Crystal; Symmetry; System; expt.; Theory; Volume per atom [Å³ per atom]
ordered Ge1.5Si1.5N4; Pm; -; -; PET-OMat-S (machine-learned potential); 11.6
MnCoPt2; Pmmm; -2.4% [100] uniaxial strain; -; PBEsol; 13.2
AgGaSeS; I212121; -; -; PET-OMat-S+D3(BJ) (machine-learned potential); 22.8
Mo3Ir; Pm-3n; -; -; PET-OMat-S (machine-learned potential); 15.5
LaBiAl2O6; I-42m; at 1.5 GPa; -; SCAN; 10.7
Au5Sb; R32; (0001) biaxial strain, ε = -0.8%; -; PBEsol; 18.0
ordered Hg0.75Zn0.25S0.75Se0.25; Pm; -; -; PBEsol; 24.7
In2AlGaAs4; Pm; -; -; SevenNet-l3i5 (machine-learned potential); 26.6
trigonal PtBi2; P31m; (0001) biaxial strain, ε = +2.4%; unstrained PtBi2 (Pa-3): volume = 25.09 Å³/atom (diffraction); PET-MAD-S 1.6 (machine-learned potential); 27.0
Ga2InAsSb2; I-4m2; -; -; MACE-MPA-0 (machine-learned potential); 24.1
Cs4Au6S5; P31m; -1.5% [11-20] uniaxial strain; unstrained Cs4Au6S5 (P31m): volume = 32.04 Å³/atom (diffraction); PET-OMat-S+D3(BJ) (machine-learned potential); 32.1
FeB-type ZrSi; -; -; volume = 17.41 Å³/atom (diffraction); PBE; 17.8
TaNb2VO10; Pm; -; -; PBEsol; 13.4
δ-Al3Pd2; -; -; -; PBEsol; 15.8
TaNbAsP; Imm2; at 7.5 GPa; -; MACE-MPA-0 (machine-learned potential); 16.0
anatase HfO2; -; -; HfO2 (P21/c): volume = 11.53 Å³/atom (diffraction); SCAN; 13.7
Ta6V3Fe3C2; Imm2; -; -; PBE; 13.7
MoSi2-type OsAl2; -; (001) biaxial strain, ε = +1.6%; -; PBEsol; 14.1
ordered InP0.5As0.25Sb0.25; P-4m2; at 6 GPa; -; PBE+D4; 26.3
AlInN2; R-3m; +2.25% uniaxial strain along [0001]; -; SCAN; 10.6
ordered Si0.5Sn0.5; Pm-3m; -; -; PET-OMAD-S (machine-learned potential); 20.5
ordered As2S1.5Te1.5; Immm; at 2 GPa; -; LDA; 21.2
ordered In0.5Al0.5P0.5As0.5; P3m1; -; -; MACE-MPA-0 (machine-learned potential); 24.8
FeTaP2I2; P-6m2; -; -; PBE+D3(BJ); 20.4